Formula, Space group, Case, Method, Remark, Result, experiment
ordered CdS0.4Se0.2Te0.4, Cm, "neutral Vac_Te center (site 1 of 2), relative to the pure elements, supercell of 30 atoms", LAK, doubtful: it includes the strain energy of another functional's geometry, E_form 1.63 eV, -
Si4C3Ge, Amm2, -, DFT-LDA, -, DOS within ~0.4 eV of EF 0.106 states/eV per atom, -
ordered CuIn0.5Al0.5O2 (010), C2/m, 6.1-Å-thick slab, DFT (PBEsol), -, nearest-neighbor distance averaged over all atoms 1.857 Å; vertical distance between the film's topmost and bottommost nuclei 4.740 Å; shortest interatomic distance 1.765 Å, -
atokite (Pd3Sn), -, "(111) surface, 9.2-Å-thick slab", DFT-LDA, -, calculated E_gap 0.00 eV, -
RuFe2Ni, P4/mmm, "(110) surface, 8.4 Å film", DFT-LDA, -, magnetic moment per atom 1.56 μB/atom, -
indium monosulfide, -, 2D slab, HSE06@PBE, -, electron affinity χ 4.11 eV, -
iron, -, "slab model of the (001) surface, around 8 angstroms thick, outermost iron swapped out for cobalt", DFT (PBE), -, spin polarisation in the vicinity of the Fermi level -59.37 %; largest atomic spin magnetic moment 2.480 μB, -
zinc silicon nitride (11-20), P3m1, 7.7-Å-thick slab, r²SCAN+D3(BJ), -, surface energy per unit area 1.49 J m⁻², -
MoGe, P213, -, PET-OMAD-S (machine-learned potential), -, V/N 15.1 Å3/atom, -
ZnPtAs2, R3m, "(11-20) surface, 6.0 Å film", DFT (PBEsol), -, nearest-neighbor distance averaged over all atoms 2.413 Å; vertical distance between the film's topmost and bottommost nuclei 4.899 Å; shortest interatomic distance 2.379 Å, -
scandium niobate, Pc, -, SevenNet-l3i5 (machine-learned potential), -, enthalpy of formation -2.97 eV per atom, -
ordered Nb0.5Ta0.5MoS4, P-6m2, "neutral Ta_Mo center, relative to the pure elements, supercell of 36 atoms", PBE+D3(BJ), -, E_form -0.49 eV, -
ordered LuTa0.5Nb0.5O4, P2, -, DFT (PBEsol), -, lattice parameter a 5.052 Å; b-axis lattice constant 5.357 Å; c-axis length 5.230 Å, -
ordered Ga0.2Al0.8P (100), I-4m2, 3.9-Å-thick slab, hybrid DFT (HSE06), -, calculated E_gap 3.02 eV, -
CeCu2SiGe, I4mm, -, DFT (PBE), -, DOS within ~0.4 eV of EF 1.125 states/eV per atom; spin polarisation in the vicinity of the Fermi level 51.92 %; largest atomic spin magnetic moment 0.533 μB, -
CaMg2Bi2 (0001), P-3m1, 7.6-Å-thick slab, HSE06@PBE, -, calculated E_gap 1.31 eV, -
rock-salt magnesium telluride, -, -, DFT (PBE), -, V/N 26.7 Å3/atom, MgTe (P63mc): volume 32.42 Å³/atom (diffraction)
Sb2SeTe2, R3m, "Mg substituting for Sb (next to 3 Se and 3 Te), 1 in 14", PBE+D3(BJ), -, "lattice parameter a 4.163 Å; c-axis length 29.18 Å; doped-site bond distance d_avg, averaged over the 6 nearest neighbours 2.882 Å; relative variation of the volume per atom -0.989 %", -
LiGaS2, Pna21, "(010) surface, 7.9 Å film", DFT (PBEsol), -, E_vac − E_VBM 6.38 eV, -
eta-MgZn2, P6_3/mmc, "In_Mg center, substitution level 1/12", PET-OMAD-S (machine-learned potential), -, substitution energy E_sub 0.56 eV, -
Ta2Ga3 (100), P4/m, 22.1-Å-thick slab, DFT (PBEsol), -, DOS within ~0.2 eV of EF 0.482 states/eV per atom, -
rock-salt scandium nitride (110), -, 16.0-Å-thick slab, hybrid DFT (HSE06), -, calculated E_gap 1.00 eV, bulk ScN (Fm-3m): band gap 0.9 eV
magnesium metagermanate, R32, -, DFT (PBE), -, calculated largest energy gap near the Fermi level 2.734 eV; calculated energy gap between occupied and unoccupied states 2.734 eV, "MgGeO3 (Pbca): optical gap 5.68 eV (polycrystal, 295 K, diffuse reflectance)"
indium antimonide-I (110), -, 11.5-Å-thick slab, rev-vdW-DF2, -, electron affinity χ 4.19 eV, "electron affinity 4.59 eV (single crystal, (110) face, photoelectric threshold minus gap)"
ZnIn3Se3S, Pm-3m, -, DFT (PBEsol), -, DOS within ~0.4 eV of EF 0.328 states/eV per atom; maximum zone-centre phonon frequency ω_max of the modelled cell 184.2 cm⁻¹, -
ThPTe, P4/nmm, -, DFT (PBEsol), -, DOS within ~0.4 eV of EF 0.266 states/eV per atom, -
Sr2TiSnO6, Fm-3m, -, DFT-LDA, -, maximum zone-centre phonon frequency ω_max of the modelled cell 849.9 cm⁻¹, -
ordered W0.5Mo0.5S2, Pm, -, PBE+D3(BJ), -, lattice parameter a 5.466 Å; b-axis lattice constant 3.155 Å; c-axis length 6.280 Å; mass density 6.537 g/cm³; nearest-neighbor distance averaged over all atoms 2.401 Å; conventional-cell β 106.9 °, -
MoSeTe, R3m, "2D slab, 2-layer slab", PBE+D3(BJ), doubtful, electron affinity χ 4.60 eV, -
In4AlAsP3Sb, P1, -, PBEsol+D3, -, V/N 26.3 Å3/atom, -
HfNi2Si2 (100), I4/mmm, 3.8-Å-thick slab, revPBE, -, surface energy per unit area 2.07 J m⁻², -
BaPd2PSb, P4mm, -, DFT (PBEsol), doubtful, DOS within ~0.4 eV of EF 0.428 states/eV per atom, -